Simulation summary

We ran r²SCAN+rVV10 on KGaGeSe₄ (Pnnm, No. 58) and found that its Wulff shape elongation is 2.811, its equilibrium crystal shape (ECS) flatness is 1.02, its dominant facet family's share of the equilibrium crystal shape (ECS) area is 57 %, its surface energy weighted by Wulff facet area fractions is 0.28 J/m^2, its nanoparticle formation energy (size 5 nm) is -0.722 eV atom⁻¹ and its sphericity (Wulff construction) is 0.81.

We ran DFT-r2SCAN on the (100) surface of Ta3B2 (P4/mbm) (remark: on (100), next to Ta) and found that its r2SCAN activation energy for dissociation of adsorbed CH₄ is 0.53 eV, its r2SCAN CH₄(g) dissociative chemisorption barrier is 0.234 eV, its adsorption energy ΔE_ads of CH₄ dissociated into neighboring fragments, calculated with r2SCAN is -1.99 eV and its r2SCAN transition-state energy for CH₄ dissociation is 0.23 eV.

When the (101̄2) surface of hafnium titanium nitride HfTi₂N (P6₃/mmc, No. 194) is calculated with DFT-r2SCAN, the WF is 3.77 eV.

We ran DFT-r2SCAN on the (111) surface of GdCu₄Hg intermetallic (F4̄3m, No. 216) and found that its specific surface energy is 1.40 J/m^2.

We ran DFT-r2SCAN on the (110) surface of VAs (vanadium monoarsenide) (Cmcm, No. 63) and found that its WF is 5.03 eV.

When Ba₂B₂O₅ (barium pyroborate) (P2₁/c, No. 14) is calculated with DFT-r2SCAN, the G is 21 GPa and the modulus of elasticity is 58 GPa.

We ran learned potential, on a structure that it relaxed and DFT didn't on the (001) surface of Mn2CoGe3 (Cmmm) (slab: large) and found that its oxygen adsorption energy predicted by a machine-learning interatomic potential on a structure optimised by the potential rather than by DFT is -0.13 eV.

We ran DFT-r2SCAN on LiAs (lithium monoarsenide) (P2₁/c, No. 14) and found that its volume per atom is 18.1 Å^3/atom. As measured, it has a volume of 18.01 Å³/atom (diffraction).